Crystal & Space group & System & Theory & Remark & Result & expt. \\
\hline
MnV2O5 & Cmcm & - & r²SCAN+U & - & K0 166 GPa & - \\
orthorhombic lanthanum zirconium selenide (La2ZrSe5) & Pnma & (001) surface plane & the study of adsorption in HSE06 (starting from r²SCAN+rVV10's structures) & - & ΔE_ads(CO) at the HSE06 level -0.45 eV & - \\
orthorhombic yttrium aluminum germanide (Y2AlGe) & Amm2 & (001) surface plane & RPBE & on the first side of (001), next to Al and Y & RPBE energy barrier for CO2 dissociation from the molecularly adsorbed state 0.68 eV; final-state energy EFS for CO2 dissociation (adjacent fragments, RPBE) -2.21 eV; RPBE transition-state energy for CO2 dissociation -1.07 eV & - \\
tetragonal terbium copper antimonide (TbCuSb2) & P4/nmm & - & RPBE & - & Cl adsorption energy (RPBE) -1.77 eV & - \\
orthorhombic potassium silver tantalum selenide (KAg2TaSe4) & Ama2 & - & r²SCAN+rVV10 & - & mass density 5.35 g/cm³; energy above the convex hull of competing phases 18 meV per atom; energy of cohesion 4.03 eV per atom & - \\
Ag12Al12TeSe12S11 & P1 & - & r²SCANh & - & calculated Eg 2.54 eV & - \\
monoclinic intermetallic Ti47CrIn16 & Cm & - & r2SCAN & - & E_form -0.18 eV per atom & - \\
monoclinic Cu2HgSnSe2S2 & C2 & compare: mixture & PBEsol & - & PBEsol equilibrium volume 22.41 Å^3/atom; PBEsol formation energy -0.289 eV per atom & - \\
hexagonal intermetallic Y2NpRu3 & P63/mmc & (10-12) surface plane & r2SCAN & - & r2SCAN E_ads(H2O, molecular) -1.00 eV & - \\
tetragonal copper magnesium sulfide (CuMg15S16) & I4/mmm & - & r²SCANh & - & magnetization M 0.00 μ_B/atom & - \\
monoclinic K2TeS3 & P21/c & neutral S vacancy defect (Vac_S) & r2SCAN & - & ΔM_tot per vacancy 0.00 μB & - \\
ZnZrNb2O8 & P2 & - & r²SCAN+rVV10 & - & mass density 5.64 g/cm³; energy above the convex hull of competing phases 19 meV per atom; energy of cohesion 6.62 eV per atom & - \\
tetragonal hafnium vanadium oxide (HfV2O6) & P42/mnm & - & r²SCAN+U & - & shear modulus G 116 GPa; Young modulus 300 GPa & - \\
Sr2ZnN2 & I4/mmm & - & the study of doping limits (r²SCAN+rVV10, against HSE06's band edges) & - & n-type pinning energy below the CBM -0.91 eV; p-type dopability limit above the valence band edge 0.55 eV; lesser of the p-type doping limit above EV and the n-type doping limit below EC -0.91 eV & - \\
tetragonal LaSiO & P4/nmm & - & r2SCAN & - & magnetization M 0.00 μ_B/atom & - \\
cubic cadmium zinc selenide (CdZn3Se4) & P-43m & - & QSGW with the vertex & - & bandgap Eg (QSGW + vertex) 2.67 eV; vertex-corrected QSGW direct band gap 2.67 eV & CdZn3Se4 (alloy, F-43m): band gap 2.46 eV (film, 15 K, photoluminescence) \\
Sr2CuAl7 & P-4m2 & - & revTPSS & - & mass density 3.39 g/cm³; density of states at the Fermi level 0.26 per eV per atom & - \\
hexagonal hafnium iron silicide (Hf2Fe3Si) & P63/mmc & (10-10) surface plane & r2SCAN & - & γ_surf 2.63 J/m^2 & - \\
Sr2PtN2 & I4/mmm & - & r2SCAN & - & maximum atomic magnetic moment μ_max 0.52 μB; magnetization 0.00 T; energetic preference for ferromagnetism over the lowest-lying alternative ordering -82 meV per magnetic atom & - \\
tetragonal In2TeSe2 & I41md & - & G0W0 with spin-orbit coupling & - & calculated Eg 2.49 eV & - \\
tetragonal palladium thallium arsenide (Pd5TlAs) & P4/mmm & - & r2SCAN & - & volume 16.5 Å^3/atom & - \\
tetragonal intermetallic Cu3Au4 & I4/mmm & - & r2SCAN & - & K0 154 GPa & - \\
rhombohedral strontium lead nickel oxide (Sr3PbNiO6) & R-3c & - & HSE06 & - & calculated minimum direct band gap 2.18 eV; calculated Eg^SOC 2.14 eV & - \\
orthorhombic zirconium iron nitride (Zr4FeN2) & Cmcm & - & r2SCAN & - & surface energy for the energetically favored orientation and termination 1.85 J/m^2 & - \\
Mg2Al2Ti5O15 & C2/m & - & r2SCAN & - & mass density 3.88 g/cm³; energy above the convex hull of competing phases 79 meV per atom; energy of cohesion 6.40 eV per atom & - \\
BaAg2Ga & R-3m & - & r2SCAN & - & volume 26.6 Å^3/atom & - \\
monoclinic Li3Zn3Ge6O16 & P21 & - & r2SCAN & - & mass density 5.33 g/cm³; energy above the convex hull of competing phases 55 meV per atom; energy of cohesion 4.63 eV per atom; density of states at the Fermi level 0.05 per eV per atom & - \\
tetragonal intermetallic PdAu3 & I4/mmm & (112) surface plane & RPBE & - & H adsorption energy (RPBE) 0.01 eV; O adsorption energy (RPBE) 2.47 eV; hydrogen adsorption energy minus oxygen adsorption energy calculated with the RPBE functional -2.46 eV & - \\
Ag2AlBS4 & I-4 & - & r2SCAN & - & E_form -0.62 eV per atom & - \\
cubic Sn6SiO8 & F-43m & - & HSE06 & - & calculated Eg 2.07 eV & - \\
orthorhombic hafnium nickel oxide (Hf3NiO) & Cmcm & - & r2SCAN & - & magnetization M 0.00 μ_B/atom & - \\
monoclinic intermetallic Zr2Ni7 & C2/m & (20-1) surface plane, spin polarisation off & r2SCAN & - & γ_surf 2.32 J/m^2 & - \\